Formula & Symmetry & Case & experiment & Functional & Remark & Result \\
\hline
ordered GaSb0.5As0.5 & R3m & superlattice with 4/4 periodicity & - & r²SCAN & - & ρ 5.414 g/cc; average nearest-neighbor distance 2.523 angstrom; lattice parameter a 4.179 angstrom; lattice parameter c 81.79 angstrom; average distance d_avg from As to the 4 nearest atoms 2.510 angstrom; average distance d_avg from Sb to the 4 nearest atoms 2.609 angstrom \\
Fe9SnSi2 & Immm & - & - & r²SCAN & doubtful & V/N 12.1 Å³/atom \\
Ag1 Li1 Te2 Zn1 & P3m1 & - & - & r²SCAN & - & average electron effective mass 0.10 mₑ \\
Ba1 Ga1 Pd1 & P-6m2 & - & - & HSE & - & wavenumber of the lowest-lying optical phonon at the Brillouin zone centre (negative if imaginary) 71.93 cm-1 \\
BaSrAl4O8 & P1 & - & - & GGA-PBEsol & - & ρ 3.835 g/cc; average nearest-neighbor distance 1.873 angstrom; lattice parameter a 5.132 angstrom; lattice parameter b 5.160 angstrom; lattice parameter c 8.641 angstrom; average distance d_avg from Sr to the 5 nearest atoms 2.596 angstrom \\
LiSrSb & P-6m2 & - & - & PBEsol+D3 & doubtful: the gap is so narrow that the bands may be inverted & average electron effective mass 0.61 mₑ \\
Cs2 S3 Si1 & C2/m & uniaxial [010] strain of -0.75% & - & GGA-PBEsol & without LO-TO splitting & highest-frequency Γ mode without LO–TO splitting 574 cm-1 \\
Al5 As5 Ga1 Sb1 & P3m1 & - & - & HSE & without LO-TO splitting & highest-frequency Γ mode without LO–TO splitting 391 cm-1 \\
Al2 O11 Si2 Sn2 & P-1 & - & - & r²SCAN+D3(BJ) & - & V/N 14.0 Å³/atom \\
TaAu6Al & P4/mmm & - & - & r²SCAN & - & wavenumber of the lowest-lying optical phonon at the Brillouin zone centre (negative if imaginary) -46.05 cm-1 \\
Rb2LiRhBr6 & P-3m1 & +3% uniaxial strain along [11-20], other dimensions held & - & GGA-PBEsol & - & static dielectric constant 9.0 \\
Hg2 S1 Se4 Te1 Zn4 & C2 & - & - & PET-OMat-S+D3(BJ) (machine-learned potential) & - & polycrystalline shear modulus in the Voigt-Reuss-Hill approximation 21.42 GPa; Hill-averaged Young's modulus 56.96 GPa; frequency of the highest optical mode at Γ in the computed cell 293.2 cm-1; ΔE_mix vs. Imm2 HgZn2SSe2 and Imm2 HgZn2TeSe2 0.143 meV atom⁻¹; Poisson's ratio (Voigt–Reuss–Hill average) 0.330; longitudinal wave velocity of the polycrystalline aggregate 3.664 km/s \\
Sn2GeSi & P-4m2 & - & - & GFN1-xTB (tight binding) & - & compression modulus 66 GPa \\
Sn2S5 & C2/m & - & - & GGA-PBEsol & - & theoretical VBM–CBM gap 0.68 eV \\
MgCdTe2 & Pmn21 & - & - & GGA-PBEsol & - & wavenumber of the lowest-lying optical phonon at the Brillouin zone centre (negative if imaginary) 29.51 cm-1; average lattice thermal conductivity at 300 K 3.735 W/(m K); isotopically pure lattice thermal conductivity κ_pure at 300 K, averaged over x, y and z 3.792 W/(m K) \\
ordered PbSe0.5Te0.5 & R-3m & - & PbSe0.5Te0.5 (alloy, Fm-3m): band gap = 0.3 eV (300 K, optical gap) & HISS+SOC & - & theoretical smallest direct gap 0.212 eV \\
In2PBi & I-42d & - & - & MACE-MPA-0 (machine-learned potential) & - & V/N 32.4 Å³/atom \\
Ge1 N4 Si1 Zn2 & I-42m & - & - & GGA-PBEsol & - & average electron effective mass 0.25 mₑ \\
S2 Se3 Te1 Ti3 & P3m1 & - & - & r²SCAN+rVV10 & - & V/N 21.9 Å³/atom \\
La1 N1 Sn1 & P4/nmm & - & - & HISS+SOC & - & V/N 26.3 Å³/atom \\
HfAlS & P4/nmm & - & - & r²SCAN & - & theoretical VBM–CBM gap 0.00 eV \\
Cl2 Cr1 O2 Sr2 & I4/mmm & - & - & SevenNet-l3i5 (machine-learned potential) & not the ground state & compression modulus 62 GPa \\
Ge1 Mg4 Se5 & I4/m & - & - & MACE-MPA-0 (machine-learned potential) & - & V/N 21.4 Å³/atom \\
ordered GaSe0.75S1.25 & P1 & ε_biax = +2.4% in the (001) plane, all other strains zero & - & r²SCAN & - & static dielectric constant 9.1 \\
Hf1 K1 O3 & C2/m & - & - & r²SCAN & - & E_form -2.76 eV per atom \\
Ag1 Cl3 Zn1 & P-31m & - & - & GGA-PBEsol & - & average electron effective mass 0.31 mₑ \\
Ga1 Ge1 O3 & P-31m & -3.6% [11-20] uniaxial strain, lateral dimensions fixed & - & GGA-PBEsol & without LO-TO splitting & highest-frequency Γ mode without LO–TO splitting 800 cm-1 \\
Zn2AlBiO6 & R3 & - & - & HSE & - & V/N 10.8 Å³/atom \\
stannite-type Cu2CdSnTe4 & - & - & - & AM05 & - & theoretical VBM–CBM gap 0.00 eV \\
Cd1 Pb2 Se4 Sn1 & R3m & uniaxial [0001] strain of +0.8% & - & GGA-PBEsol & - & strain energy 0.254 meV atom⁻¹; applied uniaxial stress (σ > 0 for tension) 0.389 GPa \\
Cu2 In1 Si1 Sr2 & P4mm & - & - & HSEsol+SOC & - & N(E) within ~0.2 eV of E_F 0.349 states/eV per atom \\
As2 Cu4 Sr1 & R-3m & - & - & LDA & - & E_form -0.37 eV per atom \\